First-principles data

[HSE06] Mg2ZnSe2Te in I-4m2: computed energy gap = 2.50 eV
[B1WC] 2H-gallium phosphide, +1.5% shear strain between [1-100] and [0001]: computed energy gap = 2.19 eV [lab value: GaP (P63mc): band gap 2.19 eV (nanostructure, film, 10 K, photoluminescence excitation)]
[HSE06] Sr-Ag-Zn compound SrAgZn in P6̄2m: computed energy gap = 0.00 eV
[CAM-B3LYP] YTa₇O₁₉ (yttrium heptatantalate) in P6̄c2, +1% biaxial strain in the (0001) plane: computed energy gap = 7.89 eV
[DD-PBE0] MgAl2GeO6 in R3: computed energy gap = 7.56 eV
[ωB97X] C₂₈H₂₆N₄S₄ in P1̄, at 4.5 GPa: computed energy gap = 4.41 eV
[HSE06+D3(BJ)] CN₂OSe₂ in P2₁2₁2₁, at 4 GPa: computed energy gap = 1.32 eV
[HSE06] Hf-Fe-Al compound HfFe₂Al in Fm3̄m, +2% uniaxial strain along [110]: computed energy gap = 0.00 eV